First-principles data

- Mg4La [I4/m]: MS1 V/N 26 A^3/atom
- B1 cesium fluoride, +1.5% equibiaxial strain in (001): DFT (PBEsol) V/N 27 A^3/atom [observed: unstrained CsF (Fm-3m): volume 27.11 Å³/atom (diffraction)]
- orthorhombic ordered Hf0.5Zr0.5TiNbN3 [Amm2, no. 38]: DFT (PBEsol) (remark: doubtful: it relaxed to a cell whose proportions differ from the given one's by over 8%) V/N 11 A^3/atom
- orthorhombic ordered ScSb0.2As0.8 [Immm, no. 71]: HSE06 hybrid DFT V/N 21 A^3/atom
- trigonal AlB2N3 [P3m1, no. 156]: optPBE-vdW V/N 8 A^3/atom
- trigonal CMo2 [P-3m1, no. 164], -1.5% equibiaxial strain in (10-10): r²SCAN+rVV10 V/N 12 A^3/atom
- cubic HfRuFeGe [F-43m, no. 216]: r²SCAN+rVV10 V/N 14 A^3/atom
- orthorhombic Mg2ZnO3 [Immm, no. 71], under 2 GPa: optB88-vdW V/N 10 A^3/atom
- BaPtZn2Ge [I4mm]: optB88-vdW V/N 22 A^3/atom
- orthorhombic ScZn2 [Cmmm, no. 65]: DFT (PBEsol) V/N 17 A^3/atom
- trigonal HfZr2S2Se4 [P3m1, no. 156], -1.5% equibiaxial strain in (0001): HSE06+D3(BJ) V/N 22 A^3/atom
- monoclinic Zn6Te5O [Pm, no. 6]: r²SCAN50+SOC V/N 25 A^3/atom
- monoclinic MgYCuAsP [Cm, no. 8]: DFT (PBEsol) V/N 19 A^3/atom
- Ga4P3Sb [I-42m]: N12 V/N 22 A^3/atom
- orthorhombic ordered Cd0.5Hg0.5S0.25Se0.5Te0.25 [Amm2, no. 38]: HSE06 hybrid DFT V/N 30 A^3/atom
- orthorhombic ordered Hg0.75Cd0.25S0.5Se0.5 [Cmm2, no. 35]: PET-OMAD-S (machine-learned potential) V/N 27 A^3/atom
- triclinic Li6Cl2I3Br [P1, no. 1]: PET-OMAD-S (machine-learned potential) V/N 26 A^3/atom
- rhombohedral NiPt [R-3m, no. 166]: SevenNet-l3i5 (machine-learned potential) V/N 14 A^3/atom
- tetragonal SrMgAg5 [I-4m2, no. 119]: HSE06 hybrid DFT V/N 21 A^3/atom
- Cd4MgTe5 [R-3m]: GAM V/N 31 A^3/atom
- monoclinic ScTeSe [Cm, no. 8]: DFT (PBEsol) V/N 23 A^3/atom
- MgTi2O4 [Fd-3m], -1% uniaxial strain along [001]: DFT (PBEsol) V/N 11 A^3/atom
- ZnTiF6 [Fm-3m], -1.5% biaxial strain in the (001) plane: DFT (PBEsol) V/N 14 A^3/atom
- trigonal Ta2WSiC4 [P3m1, no. 156], -0.8% equibiaxial strain in (0001): HSE06 hybrid DFT V/N 13 A^3/atom
- tetragonal ordered RbNaSe0.5Te0.5 [P4mm, no. 99]: DFT-LDA V/N 32 A^3/atom
- trigonal Ga3Al3Sb4As2 [P3m1, no. 156]: r2SCAN meta-GGA V/N 27 A^3/atom
- trigonal MgAl2Si2 [P-3m1, no. 164]: LAK V/N 19 A^3/atom
- orthorhombic ordered In0.6Ga0.4P0.6As0.4 [Imm2, no. 44]: PBEsol+D3(BJ) V/N 24 A^3/atom
- monoclinic ordered Cs2Mo0.5W0.5O2S2 [C2, no. 5]: HSE06 hybrid DFT V/N 31 A^3/atom
- MoPt2-type VNi2: PET-OMat-S (machine-learned potential) V/N 11 A^3/atom [observed: volume 11.57 Å³/atom (diffraction)]
- tetragonal YLuV2O8 [I-4, no. 82]: DFT (PBEsol) V/N 11 A^3/atom
- ilmenite-type MgGeO3 [R-3], -3% biaxial strain in the (10-10) plane: rigid-ion Morse (force field) V/N 10 A^3/atom [observed: unstrained MgGeO3 (R-3): volume 9.67 Å³/atom (diffraction)]